[PBEsol+D3(BJ)] KO2F2 [C2/m] (remark: doubtful: it includes the strain energy of another functional's geometry): formation enthalpy = -1.1 eV per atom
[PET-OMat-S (machine-learned potential)] ZrNbCN [P21/m]: formation enthalpy = -1.1 eV per atom
[DFT (LDA)] wurtsalt ZnZrN2: volume per atom = 12 Å^3/atom
[DD-RSH-CAM] B1 CaO, +3% shear deformation between [110] and [001]: calculated energy gap = 6.9 eV [lab value: unstrained CaO (Fm-3m): band gap 6.9 eV (direct, optical)]
[DFT-r2SCAN] CoNiCuSn2 [P3m1], +2% equibiaxial strain in (11-20): frequency of the lowest Γ-point optical mode (negative values denote imaginary frequencies) = 98.99 cm^-1
[DFT-PBEsol] V3Mo3Al2C4 [P3m1]: incompressibility = 220 GPa
[DFT-r2SCAN] Sc2InN3 [Immm], +3% uniaxial strain along [100], other dimensions held: E(ε) − E(0) = 12.38 meV/atom, uniaxial stress (+ tensile, − compressive) = 11.22 GPa
[DFT (LDA)] RbNa2H3 [Immm] (remark: doubtful): electron band mass = 0.60 m₀
[DFT (LDA)] ordered SnS0.5Se0.5Te [P3m1]: formation enthalpy = -0.2 eV per atom
[DFT-r2SCAN] Rh [P63/mmc], +1% equibiaxial strain in (0001): bulk resistivity at room temperature = 9 uOhm cm [lab value: unstrained Rh (Fm-3m): resistivity 4.51 μΩ cm (annealed)]
[r2SCAN+rVV10] MgPb4S4Se [C2/m]: volume per atom = 25 Å^3/atom
[HSE03+SOC] ordered WGe0.5Si1.5 [C2]: electronic density of states near the Fermi level (within about 0.2 eV) = 0.263 states/eV per atom
[DFT-PBEsol] YTa2Si2C [P4/mmm], fixed YMo2Si2C cell: calculated energy gap = 0.0 eV
[r2SCAN+D3(BJ)] PtSeSO8 [Cm], +1.6% equibiaxial strain in (010): calculated direct band gap = 2.334 eV
[DFT-PBEsol] ScAlTa2O8 [Cmmm]: ε(0) = 47
[DFT-HSE06] CdO [P42/mnm]: calculated direct band gap = 0.911 eV [lab value: CdO (Fm-3m): smallest direct gap 2.3 eV (approximate)]
[r2SCAN+rVV10+SOC] Rb2LaBiS4 [P2/m], at 4 GPa: volume per atom = 27 Å^3/atom
[DFT-r2SCAN] MgZrNi2 [P4/mmm]: basal-plane ρλ = 9.508 10⁻¹⁶ Ω m², out-of-plane (c-axis) ρλ product = 7.805 10⁻¹⁶ Ω m²
[DFT-r2SCAN] BaMgPtGe2 [I-4m2]: phonon-induced electrical resistivity parallel to the basal plane at room temperature = 32.87 uOhm cm, 300 K lattice-scattering resistivity along c = 40.62 uOhm cm, electron-phonon coupling constant λ = 0.485, conduction-electron mean free path at room temperature = 5.851 nm
[DFT-PBEsol] MnP-type NiSi [Pnma], +2% uniaxial strain along [100]: volume per atom = 12 Å^3/atom [lab value: unstrained NiSi (Pnma): volume 12.10 Å³/atom (diffraction)]
[mBEEF] Mg4LaGa3 [P4/mmm]: calculated energy gap = 0.0 eV
[DFT (LDA)] 1T-TiS2 [P-3m1]: frequency of the lowest Γ-point optical mode (negative values denote imaginary frequencies) = 194.5 cm^-1
[optB88-vdW] ordered Al0.5Ga0.5OCl [Pmm2]: electron band mass = 0.42 m₀
[SevenNet-l3i5 (machine-learned potential)] Sr2SiO4 [I4/mmm]: c44 = 67.97 GPa, VRH Poisson's ratio = 0.268, speed of sound (longitudinal, polycrystalline) = 6.633 km s⁻¹, polycrystalline shear wave velocity = 3.734 km s⁻¹, elastic-constant Debye temperature TD = 534.8 K
[MACE-MPA-0 (machine-learned potential)] TiRuRh2 [P4/mmm]: frequency of the lowest Γ-point optical mode (negative values denote imaginary frequencies) = 119.3 cm^-1
[OFR2] RuCuAl2 [R3m] (remark: doubtful): Fermi velocity averaged over the Fermi surface = 4.715 10⁵ m/s
[PET-OMAD-S (machine-learned potential)] Al5NP3As [Imm2]: GH = 43.97 GPa, isotropic Young's modulus in the Voigt–Reuss–Hill (VRH) scheme = 113.7 GPa, VRH Poisson's ratio = 0.293, calculated Vickers hardness (empirical relation) = 6.640 GPa, speed of sound (longitudinal, polycrystalline) = 7.232 km s⁻¹, polycrystalline shear wave velocity = 3.913 km s⁻¹
[DFT-r2SCAN] AsCrF6 [R-3]: frequency of the lowest Γ-point optical mode (negative values denote imaginary frequencies) = 113.1 cm^-1
[DFT-PBEsol] HgZn2S3 [R3m]: calculated direct band gap = 0.655 eV
[DFT-PBEsol] LaNiBi2 [P4/nmm] (remark: without LO-TO splitting): highest Γ-point phonon frequency = 162 cm^-1
[DFT-r2SCAN] Rb2NiBr5 [I4mm] (remark: doubtful): harmonic mean of the directional hole effective masses = 1.626 m₀
[SCAN] WAl [P63/mmc], fixed TaAl cell: electronic density of states near the Fermi level (within about 0.2 eV) = 0.543 states/eV per atom, Fermi velocity averaged over the Fermi surface = 6.698 10⁵ m/s